DFT results

compound  space group  case  method  remark  result  lab value
santarosaite (CuB2O4)  -  -  r2SCANh  -  volume 8.8 Å³/atom  volume = 8.90 Å³/atom (diffraction)
orthorhombic EuBiW2O9  Pnma, No. 62  -  PBE0  -  theoretical least direct gap 3.57 eV  -
YAl2  Fd-3m  -  LAK  -  elastic constant C33 195 GPa; elastic constant C44 63.5 GPa; elastic constant C66 63.5 GPa  -
monoclinic K2AgIn3Se6  C2/c, No. 15  -  r2SCAN+rVV10  -  cohesive energy 3.34 eV per atom  -
Co2TiSi  Fm-3m  -  PBE0  -  volume 11.8 Å³/atom  -
pyrite-type MnTe2  -  -  optB86b-vdW  -  spin moment of Mn 2.94 μB  ordered moment = 5 μB (pyrite, for Mn)
LuNiC2  Amm2  -  r2SCAN+rVV10  -  volume 11.3 Å³/atom  -
Ti4O7  P-1  on the r2SCAN+U structure  mBJ  -  theoretical band gap 0.79 eV  Ti4O7 (phase not stated): optical gap = 0.25 eV (low-temperature phase, approximate, optical absorption onset)
FeOCl  Pmmn  -  vdW-DF3-opt2  -  formation energy -1.20 eV/atom  formation enthalpy = -411 kJ/mol, or -1.42 eV/atom (powder, 298.15 K, HCl solution calorimetry)
CsCl-type LuIr  -  -  HSE06  -  lattice constant a 3.348 Å  a = 3.33 Å (CsCl type)
antiferroelectric orthorhombic PbHfO3  -  -  r2SCAN+rVV10  -  formation energy -2.82 eV/atom  -
α-Ta5Si3  I4/mcm, No. 140  -  r2SCAN  -  lattice constant a 6.523 Å; lattice constant c 11.856 Å  a = 9.88 Å (T1, tetragonal)
lacunar spinel GaV4S8  F-43m, No. 216  -  r2SCAN+D4  -  spin moment of V 1.15 μB  GaV4S8 (rhombohedral lacunar spinel, R3m): ordered moment = 0.22 μB (for V, 1.5 K, powder neutron diffraction)
cubic HgCr2Se4  Fd-3m, No. 227  -  PBE+D3  D3 may have made this false  lattice constant a 10.723 Å  a = 10.743 Å (spinel)
crednerite CuMnO2  -  -  HSEsol  -  spin moment of Mn 3.28 μB  ordered moment = 3.03 μB (for Mn, roughly, at 4 K, by neutron diffraction, on a powder)
pyrite-type RhSe2  -  -  LAK  -  spin moment of Rh 0.00 μB  -